Q: What does HSEsol give for the (1 0 1) surface plane of Ti4Nb3 (space group I4/mmm) (9.7 Å film)?
A: The theoretical band gap is 0.00 eV.

Q: What does DFT-HSE06 give for BaCa4Te3Se2 (space group Cm)?
A: The theoretical band gap is 2.35 eV.

Task: estimate the DFT-HSE06 result for the (0 1 0) surface plane of V7Ru5 (space group Cmmm) (12.6 Å film).
Answer: theoretical band gap 0.00 eV

Task: estimate the DFT-HSE06 result for a film, in (10-10) orientation, of Sc3Ru2NiSn3 (about 13 Å thick (on the ordered crystal's own axes)).
Answer: theoretical band gap 0.00 eV

Q: What does MS-PBEl give for the (110) surface of MgNbPt2 (space group P4/mmm) (8.1 Å film)?
A: The theoretical band gap is 0.00 eV.

Q: What does DFT-HSE06 give for the (1 0 0) surface plane of Rb2K2OBr2 (space group I4/mmm) (10.3 Å film)?
A: The theoretical band gap is 2.05 eV.

Task: estimate the DFT-r2SCAN result for the (0 1 0) surface plane of BaS3 (space group Aea2) (8.6 Å film).
Answer: theoretical band gap 1.84 eV
Experiment gives BaS3 (P-421m) a band gap of 2.51 eV (nanostructure, diffuse reflectance).

Task: estimate the HSE12s result for a film, in (101) orientation, of Nb2Pt (about 12 Å thick, with V for the outermost Nb).
Answer: theoretical band gap 0.00 eV

Q: What does HISS give for SrMg2Ag4 (space group I4/mmm)?
A: The theoretical band gap is 0.00 eV.

Task: estimate the DFT-HSE06 result for the (10-10) surface plane of TaWN (space group P31m) (9.0 Å film).
Answer: theoretical band gap 0.00 eV

Q: What does DFT-HSE06 give for the (11-20) surface plane of ScRu2CoGa4 (space group R-3m) (10.6 Å film)?
A: The theoretical band gap is 0.00 eV.

Q: What does DFT-r2SCAN give for the (0 1 0) surface plane of Y2CoSi2 (space group C2/m) (6.1 Å film)?
A: The theoretical band gap is 0.00 eV.

Task: estimate the DFT (LDA) result for Cd3HgO4 (space group Pmn21).
Answer: theoretical band gap 0.00 eV

Task: estimate the r²SCAN+rVV10 result for a film, in (110) orientation, of NbO (about 10 Å thick).
Answer: theoretical band gap 0.00 eV

Q: What does HSEsol give for the (0 1 0) surface plane of Ge2Si5C (space group Cm) (3.7 Å film)?
A: The theoretical band gap is 0.57 eV.

Task: estimate the DFT-HSE06 result for Rb4NiO4 (space group C2/m).
Answer: theoretical band gap 1.55 eV

Task: estimate the DFT-HSE06 result for ScGaAl8N10 (space group Cm).
Answer: theoretical band gap 4.48 eV

Q: What does r²SCAN+rVV10 give for the (0 0 1) surface plane of NbMn4P2 (space group P42/mnm) (3.6 Å film)?
A: The theoretical band gap is 0.00 eV.

Task: estimate the DFT-r2SCAN result for LaScAgGa (space group F-43m).
Answer: theoretical band gap 0.00 eV

Q: What does DFT-HSE06 give for the (10-11) surface of YAlSi2 (space group P-3m1) (16.9 Å film)?
A: The theoretical band gap is 0.00 eV.

Q: What does DFT (LDA) give for the (1 1 0) surface plane of Zr2TaRh (space group P4/mmm) (7.0 Å film)?
A: The theoretical band gap is 0.00 eV.

Task: estimate the SG4 result for TiVRuSi2 (space group Pmc21).
Answer: theoretical band gap 0.00 eV

Q: What does DFT-HSE06 give for the (110) surface of Sc2IrAg (space group Fm-3m) (9.3 Å film)?
A: The theoretical band gap is 0.00 eV.

Q: What does SOGGA give for the (0 1 0) surface plane of Pb5S3Te2 (space group R-3m) (4.3 Å film)?
A: The theoretical band gap is 1.39 eV.